tetragonal TlS (I4/mcm) was studied in r2SCAN+rVV10, where its E_form equals -0.33 eV per atom. When it is measured, the formation enthalpy is -52.72 kJ/mol (298 K).
Within DFT-r2SCAN, Na5V3O8 (P1) is found to have a ρ of 3.86 g/cm³, an energy relative to competing phases of 85 meV atom⁻¹ and an E_coh per atom of 4.91 eV per atom.
ReOCl2 (C2/m) was studied in r2SCAN+rVV10, where its magnetic moment equals 0.00 μ_B/atom.
Within DFT-PBE, RbFeCl3 (Amm2) is found to have a maximum local magnetic moment of 3.42 Bohr magnetons, a net magnetization of 0.00 T and a min(E_non-FM) − E_FM of -11 meV per magnetic atom. Measurements on RbFeCl3 (P63/mmc) find an ordered moment of 2 μB (for Fe, 1.6 K, neutron powder diffraction).
Ti2SiO5 (I41/amd) (gap: HSE06, wavelength: 589, thickness: 500) was studied in r2SCAN with independent particles and HSE06's gap, where its high-frequency dielectric constant ε_∞ in the independent-particle approximation equals 4.88.
Cs2AgInBr6 (P4/mmm) was studied in HSEsol, where its ρ equals 4.85 g/cm³ and its energy relative to competing phases equals 52 meV atom⁻¹.
Within DFT-r2SCAN, SrPdIn2 (Cmcm) is found to have a ρ of 7.12 g/cm³, an E_coh per atom of 3.37 eV per atom and a DOS(E_F) of 0.40 per eV per atom.
CdFeF6 (P-1) was studied in r2SCAN+U, where its ρ equals 4.35 g/cm³ and its energy relative to competing phases equals 14 meV atom⁻¹.
Within r2SCAN+D4, LiAg2SO4 (I4/mmm) is found to have a ρ of 5.13 g/cm³ and an energy relative to competing phases of 146 meV atom⁻¹.
Within r2SCAN+U, calcite-type FeBO3 (R-3c) is found to have a ρ of 4.23 g/cm³ and an energy relative to competing phases of -20 meV atom⁻¹. Measurements on it find a density of 4.28 g/cm³ (trigonal, 298 K, X-ray density).
Within DFT-HSE06, Na2Sr2NI3 (R-3m) is found to have a calculated E_g (direct) of 2.94 eV.
Yb2O3 (R-3c) was studied in DFT-r2SCAN, where its maximum local magnetic moment equals 0.94 Bohr magnetons, its net magnetization equals 0.34 T and its min(E_non-FM) − E_FM equals 2 meV per magnetic atom. Measurements on Yb2O3 (Ia-3) find an ordered moment of 1.86 μB (for Yb, 1.25 K, site II).
Within DFT-PBE, CrN (Pm-3m) is found to have a shear modulus of elasticity of 188 GPa and a modulus of elasticity in tension of 469 GPa. Measurements on CrN (Fm-3m) find a Young's modulus of 400 GPa (298 K).
Within DFT-r2SCAN, Sr3RuN3 (P63/m) is found to have a maximum local magnetic moment of 0.69 Bohr magnetons, a net magnetization of 0.00 T, a spin polarization ratio at the Fermi energy (absolute value) of 0.0 % and a min(E_non-FM) − E_FM of -26 meV per magnetic atom.
CsAu2F7 (C2/c) was studied in DFT-r2SCAN, where its ρ equals 5.94 g/cm³, its energy relative to competing phases equals 7 meV atom⁻¹ and its E_coh per atom equals 3.01 eV per atom.
Ca2Y2ZnN4 (I4/mmm) was studied in r2SCAN+rVV10, where its calculated VBM–CBM gap equals 0.75 eV.
Within r2SCAN+rVV10, Cs3(OH)3·2H2O (Amm2) is found to have a magnetic moment of 0.00 μ_B/atom.
V2Si (Pnma) was studied in DFT-r2SCAN, where its average volume per atom equals 13.2 Å³/atom.
Within DFT-r2SCAN, Ca4Cu3Zn5 (Pm) is found to have a DOS(E_F) of 0.489 per eV per atom.
Within DFT-PBEsol, Ca2V3O5 (P42) is found to have a maximum local magnetic moment of 1.81 Bohr magnetons, a net magnetization of 0.00 T and a min(E_non-FM) − E_FM of -291 meV per magnetic atom.
CoF3 (Pnma) (element: Co) was studied in PBEsol+U+V (U and V by linear response), where its maximum atomic moment m_max within PBEsol+U+V equals 3.04 Bohr magnetons.
Within DFT-PBE, La2CuInS5 (Cmc21) is found to have a magnetic moment of 0.00 μ_B/atom.
Ni3HfB2O8 (P21/c) was studied in r2SCAN+U, where its average volume per atom equals 9.6 Å³/atom.
Ba3SnO (I4/mcm) was studied in DFT-r2SCAN, where its ρ equals 5.55 g/cm³, its E_coh per atom equals 4.07 eV per atom and its DOS(E_F) equals 0.02 per eV per atom.
Within DFT-r2SCAN, TmMg2Ir4B (P2/m) (remark: 4f moments left out) is found to have a magnetic moment of 0.00 μ_B/atom.
Ba2CaF6 (Fm-3m) was studied in DFT-HSE06, where its magnetic moment equals 0.00 μ_B/atom.
Within DFT-HSE06, Li4CaAs2 (R-3m) is found to have a calculated E_g (direct) of 2.44 eV.
NaCuO2 (Fd-3m) was studied in DFT-r2SCAN, where its maximum local magnetic moment equals 0.98 Bohr magnetons, its net magnetization equals 0.59 T and its min(E_non-FM) − E_FM equals 37 meV per magnetic atom.
Mn3NiZnAl (P3m1) was studied in DFT-r2SCAN, where its average volume per atom equals 13.7 Å³/atom.
Hf3Pt4 (R-3) (compare: elements) was studied in DFT (LDA), where its volume in the local-density approximation equals 17.07 Å³/atom and its LDA-calculated formation enthalpy ΔH_f at 0 K equals -1.097 eV per atom.
Zr3Ir5B2 (P4/mbm) was studied in DFT-PBE, where its E_form equals -0.77 eV per atom.
double perovskite Cs2NaSbCl6 (Fm-3m) was studied in DFT-PBE, where its magnetic moment equals 0.00 μ_B/atom.